Calculated properties

WC run on NbMoSe2Te2, nanosheet, under an in-plane biaxial strain of +1.5% finished: electronic density of states near the Fermi level (within about 0.2 eV) = 0.477 states/eV per atom
DFT-LDA run on monoclinic nickel phosphorus trisulfide (space group No. 12), uniaxial strain ∥ [010]: +3.6%, transverse dimensions constant (remark: not the ground state) finished: net magnetic moment μ = 0.00 μ_B/atom
r²SCAN+rVV10 run on trigonal TiMoSe4 (space group No. 164) finished: electronic density of states near the Fermi level (within about 0.2 eV) = 0.309 states/eV per atom
PET-OMat-S (machine-learned potential) run on Pt4Bi7Sb (space group R3) finished: B_0 = 73 GPa
PBE+D3 run on trigonal ordered MgBr1.5I0.5 (space group No. 156) (remark: doubtful: it includes the strain energy of another functional's geometry) finished: formation energy per atom = -1.60 eV atom⁻¹
GW (G0W0@PBE) run on orthorhombic lead selenide (space group No. 63), uniaxial strain ε = +2.4% along [100] finished: computed direct band gap = 1.163 eV; vs observed: unstrained PbSe (rocksalt, Fm-3m): smallest direct gap = 0.29 eV (300 K)
GGA-PBEsol run on α′-Ag3In (space group Pm-3m), +1% biaxial strain in the (110) plane finished: lowest Γ-point phonon frequency excluding acoustic modes (imaginary reported as negative) = 92.74 cm^-1
HSE06@PBE run on tetragonal ordered Ca0.5Ba0.5ZrO3 (space group No. 123) finished: computed band gap = 5.08 eV
MACE-MPA-0 (machine-learned potential) run on hexagonal Sc2SSe2 (space group No. 187) finished: lowest Γ-point phonon frequency excluding acoustic modes (imaginary reported as negative) = -71.55 cm^-1
GGA-PBE run on cubic ordered InSb0.75As0.25 (space group No. 215) finished: formation energy per atom = -0.14 eV atom⁻¹
LDA (VWN) run on rhombohedral ordered YSc0.5In0.5N2 (space group No. 160) finished: effective mass of electrons = 0.37 m₀
GGA-PBEsol run on tetragonal Li2SrGa2 (space group No. 139), (001) biaxial strain, ε = +2% finished: electronic density of states near the Fermi level (within about 0.2 eV) = 0.315 states/eV per atom, strain energy per atom = 2.901 meV atom⁻¹, half-trace of the in-plane stress tensor (compression negative) = 1.167 GPa
MACE-MPA-0+D3(BJ) (machine-learned potential) run on tetragonal ordered In0.125Ga0.625Al0.25N (space group No. 119), (001) biaxial strain, ε = +1% finished: strain energy per atom = 1.437 meV atom⁻¹, half-trace of the in-plane stress tensor (compression negative) = 2.025 GPa
GGA-PBE run on orthorhombic TmFeSi2 (space group No. 71) finished: volume = 15.5 Å³/atom
SevenNet-0 (machine-learned potential) run on HfZr2N3 (space group P2/m), +0.75% biaxial strain in the (001) plane finished: volume = 12.2 Å³/atom
PBE+D2 run on WC-type molybdenum phosphide, (0001) biaxial strain, ε = -0.5% finished: computed band gap = 0.00 eV; vs observed: unstrained MoP (P-6m2): band gap = 0 eV (a metal, no gap)
PET-OMat-S (machine-learned potential) run on tetragonal BaAl4 (space group No. 139), pressure: 2 GPa (remark: without LO-TO splitting) finished: ω_max(Γ) = 329 cm^-1
PET-OMAD-S (machine-learned potential) run on rhombohedral Li2VBiO6 (space group No. 146), (0001) biaxial strain, ε = +2% finished: strain energy per atom = 6.889 meV atom⁻¹, half-trace of the in-plane stress tensor (compression negative) = 4.961 GPa
PBEsol+D3 run on trigonal GaAl2PAs2 (space group No. 156), uniaxial strain ε = -1.5% along [0001] finished: effective mass of electrons = 0.33 m₀
WC run on InGaS2 (space group P4/mmm) (remark: doubtful) finished: average band velocity magnitude at E_F = 8.066 10⁵ m/s
GFN1-xTB (tight binding) run on rhombohedral ordered Sn0.25Si0.75 (space group No. 160), (0001) biaxial strain, ε = -0.75% finished: strain energy per atom = 1.198 meV atom⁻¹, half-trace of the in-plane stress tensor (compression negative) = -1.022 GPa
GGA-PBEsol run on monoclinic Ga6PAs2Sb3 (space group No. 6), uniaxial strain ε = -0.5% along [010] finished: volume = 25.0 Å³/atom
PBE+U run on monoclinic LiCoGe2O6 (space group No. 15) finished: maximum local spin moment = 3.110 Bohr magnetons
GGA-PBE run on rhombohedral In5NSb4 (space group No. 160) finished: mass per unit volume = 5.524 g/cm³, mean nearest-neighbour distance = 2.665 angstrom, lattice parameter a = 4.491 angstrom, lattice parameter c = 55.52 angstrom, mean bond length between the N site and its 4 nearest neighbours = 2.512 angstrom